Simulation summary

| Formula | Symmetry | System | Method | Remark | Calculated band gap Eg [eV] | experiment |
|---|---|---|---|---|---|---|
| TiSnO4 | I41/a | - | GGA-PBEsol | - | 2.11 | - |
| galena (PbS) | - | (001) surface plane, d_slab = 11.8 Å | GGA-PBEsol | - | 1.16 | bulk PbS (Fm-3m): band gap 0.42 eV (300 K) |
| (100)-oriented B11 TiAg surface | - | d_slab = 5.7 Å | GGA-PBEsol | - | 0.00 | - |
| cubic perovskite BaZrO₃ | - | - | HSE06@PBE | - | 4.98 | band gap 5.0 eV (perovskite, powder, optical spectroscopy) |
| KSbO₃ | R-3 | - | PBE0 | - | 5.39 | - |
| ScAlCTe | R3m | - | HSE03 | - | 1.17 | - |
| TaAl₃ | - | (100) thin film, with a thickness of about 8 Å | LDA | - | 0.00 | - |
| ordered In₀.₅Ga₀.₅Se | R3m | - | HSE06@PBE | doubtful: the step to a band edge, which was taken from another method's bands, may not hold here | 0.74 | - |
| ordered SnS₀.₅Se₁.₅ | Pm | freestanding sheet, 2 monolayers | PBE+D3 | - | 0.69 | - |
| (111)-oriented ThTl₃ surface | Pm-3m | d_slab = 8.2 Å | r²SCAN | - | 0.00 | bulk ThTl3 (Pm-3m): band gap 0 eV (a metal, no gap) |
| (100)-oriented In₂GaP₂As surface | Imm2 | d_slab = 8.2 Å | r2SCAN+D3(BJ) | - | 1.44 | - |
| Si₄H | - | freestanding sheet, outermost H replaced by F | HSE06@PBE | - | 1.50 | - |
| (010)-oriented CoFe surface | Cmmm | d_slab = 12.0 Å | RPBE | - | 0.00 | bulk CoFe (phase not stated): band gap 0 eV (metallic, no gap) |
| ordered Ga₁.₅Al₀.₅O₃ | R3 | - | B3LYP | - | 5.52 | Ga1.5Al0.5O3 (alloy, monoclinic beta, C2/m): band gap 5.15 eV (film, XPS energy loss onset) |
| PtPdTe4 | P21/c | - | LAK | - | 0.00 | - |
| YLuS₃ | R32 | - | GGA-PBE | - | 2.45 | - |
| Ga2GeSiO7 | Cm | - | rSCAN | - | 3.51 | - |
| (11-20)-oriented CuPt-ordered Ga₀.₅Al₀.₅As surface | - | d_slab = 4.1 Å | WC | - | 1.79 | - |
| BeZn₂F₆ | C222 | - | HSE06@PBE | - | 7.43 | - |
| SrAl2Si2 | - | (11-20) film, about 8 Å thick (on the ordered crystal's own axes), with Y for the outermost Sr | GGA-PBEsol | - | 0.00 | - |
| TlAlBr₄ | P-1 | - | revPBE | - | 2.63 | - |
| HfTiGe2Si2 | C2 | - | RPBE | - | 0.00 | - |
| ordered Mg₀.₇₅Zn₀.₂₅Se₀.₅S₀.₅ | Cm | - | HSE06@PBE | - | 3.35 | - |
| (11-20)-oriented 2H-Si₀.₅Ge₀.₅ surface | - | slab thickness 3.9 Å, H-passivated | GGA-PBEsol | - | 2.90 | Si0.5Ge0.5 (alloy, amorphous): optical gap 1.43 eV (film, hydrogenated a-Si,Ge:H, about 50 at.% Ge, magnetron sputtered, Tauc plot) |
| (100)-oriented ordered In₀.₇₅Ga₀.₂₅Te₀.₅Se₀.₅ surface | C2 | d_slab = 8.2 Å | r²SCAN | doubtful: the cells may differ in a second way, such as a distortion that only some of them made, so their differences needn't come from the stated change | 0.72 | - |
| NbBiCl | P3m1 | freestanding sheet, 2 monolayers | GGA-PBE | - | 0.00 | - |
| Li₂CdPd | Fm-3m | - | GGA-PBE | - | 0.00 | - |
| ordered Cs₃OI₀.₅Cl₀.₅ | P-6m2 | - | HSE06@PBE | - | 3.05 | - |
| (100)-oriented NbPSe surface | Immm | d_slab = 6.9 Å | GGA-PBE | - | 0.00 | - |
| (010)-oriented ordered Ga₀.₅Al₀.₅Sb surface | Pmc2₁ | d_slab = 7.5 Å | GGA-PBEsol | - | 0.65 | - |
| MgCdS2 | P3m1 | - | GLLB-SC | - | 3.69 | - |
| vacancy-ordered double perovskite Rb₂HfI₆ | - | - | WC | - | 2.08 | - |